Calculations on cubic SrVO3 (Pm-3m) (-0.5% biaxial strain in the (110) plane) with DFT-PBE yield a volume of 12 Å³/atom. As measured, unstrained SrVO3 (Pm-3m) has a volume of 11.35 Å³/atom (diffraction).